orthorhombic BeY$_{3}$Ge$_{2}$ (Pnma); r2SCAN+rVV10; volume: 22 A^3/atom
trigonal barium magnesium tantalate (P-3m1); DFT-r2SCAN; volume: 14 A^3/atom [expt.: volume 13.65 Å³/atom (diffraction)]
MgZn2S3 (Cmc21); DFT-r2SCAN; volume: 21 A^3/atom
orthorhombic MgLi$_{2}$SiS$_{4}$ (Pmn2$_{1}$); r2SCAN+rVV10; volume: 20 A^3/atom
monoclinic Hf$_{3}$Ca$_{2}$O$_{8}$ (C2/m); r2SCAN0; volume: 14 A^3/atom
orthorhombic Tc$_{2}$Co$_{2}$CaO$_{8}$ (Imm2); r2SCAN+U; volume: 13 A^3/atom
cubic SbTe (Fm-3m); r2SCAN+rVV10; volume: 31 A^3/atom
monoclinic Sn$_{3}$SrO$_{2}$F$_{10}$ (C2/m); DFT-r2SCAN; volume: 14 A^3/atom
MnP-type NiSi (Pnma); DFT-r2SCAN; volume: 12 A^3/atom [expt.: volume 12.09 Å³/atom (diffraction)]
orthorhombic ZnYCsTe$_{3}$ (Cmcm); DFT-r2SCAN; volume: 37 A^3/atom [expt.: volume 35.46 Å³/atom (153 K, diffraction)]
Sc5Se4S (R-3m); DFT-r2SCAN; volume: 20 A^3/atom
Ca4BiI5 (C2/m); DFT-HSE06; volume: 40 A^3/atom